With r²SCAN, we obtain for Zr₂TaHfN₄ (space group P6̄m2) a DOS near EF (about ±0.2 eV) of 0.354 states/eV per atom, a Hill shear modulus of 168.6 GPa, an isotropic Young's modulus in the Voigt–Reuss–Hill (VRH) scheme of 422.4 GPa, an elastic stiffness c11 of 548.0 GPa, an elastic stiffness c12 of 156.2 GPa and an elastic stiffness c13 of 147.7 GPa.
With r²SCAN, we obtain for omega-phase Ti (+1.5% shear strain between [11-20] and [0001]) a DOS near EF (about ±0.2 eV) of 0.809 states/eV per atom, a mean Fermi velocity ⟨vF⟩ of 2.161 10⁵ m/s, a Drude plasma energy ħω_p averaged over directions of 2.713 eV, an orientationally averaged ρλ figure of merit of 19.69 10⁻¹⁶ Ω m², an E_strained − E_unstrained of 0.779 meV/atom and a shear stress τ of 0.969 GPa. In experiments on unstrained Ti (P63/mmc), the plasma energy is 2.52 eV (Drude fit by eye to infrared optical constants).
Calculations on D022 TiAl₃ (space group I4/mmm) (+0.8% uniaxial strain along [001]) with PET-MAD-S 1.6 (machine-learned potential) yield an E_strained − E_unstrained of 0.572 meV/atom and an axial stress under uniaxial loading (tensile positive) of 1.477 GPa.
With GGA-PBEsol, we obtain for Mg₂HgSeTe₂ (space group I4̄m2) a Debye temperature (elastic) of 170.3 K.
Calculations on MgZn₃F₈ (space group Immm) with GGA-PBEsol (remark: doubtful) yield a harmonic mean of the directional hole effective masses of 1.940 m_e.
Calculations on hexagonal La₂O₃ (at 7.5 GPa) with PBEsol+D3(BJ) yield a calculated band gap of 3.73 eV. Measurements on La2O3 (P-3m1) at ambient pressure find a band gap of 6.0 eV (approximate).
With WC, we obtain for CsCl-type ScAg a V/N of 19.4 A^3/atom. When ScAg (Pm-3m) is measured, the volume is 19.86 Å³/atom (diffraction).
With EAM (force field), we obtain for MgAu₂ (space group Fd3̄m) a V/N of 18.7 A^3/atom.
Calculations on fluorite CdF₂ (+0.8% biaxial strain in the (001) plane) with GGA-PBEsol yield a calculated band gap of 2.84 eV. As measured, unstrained CdF2 (Fm-3m) has a band gap of 8.0 eV (approximate value).
With GFN1-xTB (tight binding), we obtain for wurtzite InN (space group P6₃mc) a V/N of 17.4 A^3/atom. In experiments on it, the volume is 15.39 Å³/atom (diffraction).
Calculations on zinc-blende CdTe (space group F-43m) (-1% biaxial strain in the (110) plane) with r²SCAN+D4 yield a harmonic mean of the directional hole effective masses of 0.211 m_e, an E_strained − E_unstrained of 1.659 meV/atom and an average in-plane stress (tensile positive) of -0.658 GPa. In experiments on unstrained CdTe (zincblende, F-43m), the hole mass is 0.66 m_e (77 K).
Calculations on Na (space group C2/m) with GGA-PBEsol (remark: doubtful) yield a V/N of 35.5 A^3/atom. When Na (Im-3m) is measured, the volume is 37.98 Å³/atom (78 K, diffraction).